Simulation summary

Calculations on Li substituting for Cu in MoIrCuAl6 in Cm (1 in 4) with r2SCAN yield a density of states within about 0.4 eV of the Fermi level of 0.424 states/eV per atom.
Calculations on a 2D sheet of Al6Te2SSe3 with PBE+D3(BJ) (remark: doubtful) yield an ionization energy of 5.7 eV.
Calculations on the (10-10) face of ZrN in P6_3/mmc (11.0 Å slab) with r2SCAN (remark: doubtful) yield a density of states within about 0.2 eV of the Fermi level of 0.334 states/eV per atom.
With PW91, we obtain for the (11-20) face of Al2BAs3 in P3m1 (7.7 Å slab) an electron affinity of 4.2 eV.
With r2SCAN, we obtain for a sheet of In8Te4SeS3 (remark: doubtful) an electron affinity of 4.0 eV.
With SCC-DFTB (tight binding), we obtain for 4H-Ag a density of states within about 0.2 eV of the Fermi level of 0.346 states/eV per atom and a mean Fermi velocity of 11.29 10⁵ m/s.
With PBEsol, we obtain for ScTaO4 in C2/c a calculated widest gap near the Fermi level of 3.715 eV and a calculated gap between filled and empty levels of 3.715 eV.
With LDA, we obtain for neutral antisite molybdenum on the tellurium sublattice (Mo_Te) (next to 3 Mo) in WMoTe4 in P-6m2 (24-atom host supercell, chemical potentials taken from the elemental phases) (remark: doubtful: it includes the strain energy of another functional's geometry) a formation energy of 4.6 eV.
Calculations on Ga4AlSb5 in Imm2 with PBE0@PBE yield a calculated band gap of 1.4 eV. In the lab, Al0.2Ga0.8Sb (alloy, F-43m) shows a band gap of 0.94 eV (300 K, cast ingot, p-type 8.6e17 to 2.8e18 cm-3, optical).
Calculations on the (11-20) surface of WC-type NbN in P-6m2 (8.8 Å film) with PET-OMAD-S (machine-learned potential) yield a surface energy of 2.8 J/m².
Calculations on the (11-20) face of CuPt-ordered GaAlAs2 (12.2 Å slab) with r2SCAN yield a surface energy of 0.8 J/m².
Calculations on copper substituting for nickel (Cu_Ni) in NiAs-type NiTe (biaxial ε∥ = +0.5% on (0001), doping level 1/16) with PBEsol yield a density of states within about 0.4 eV of the Fermi level of 0.611 states/eV per atom.
With PET-MAD-S 1.6 (machine-learned potential), we obtain for VMo3S8 in Pm (remark: doubtful: it includes the strain energy of another functional's geometry) a formation energy of -0.8 eV per atom.
With EAM (force field), we obtain for the (11-20) face of Al2Cu in P-3m1 (5.7 Å slab) a surface energy of 1.3 J/m².
With r2SCAN, we obtain for silicon substituting for carbon (Si_C) (site 4 of 4) in Ta6NbC7 in R-3m (4.76% Si doping) a lattice constant a of 3.185 Å, a lattice constant c of 54.63 Å, a mean distance from the doped site to its 6 nearest neighbours of 2.442 Å and a change in volume per atom of 2.415 %.
With HSE06@PBE, we obtain for a neutral Se interstitial in Se in P3121 (27-atom cell) a calculated widest gap near the Fermi level of 0.913 eV and a calculated gap between filled and empty levels of 0.913 eV. Measurements on undoped Se (hexagonal selenium, P3121) find a band gap of 1.8 eV (quoted experimental value).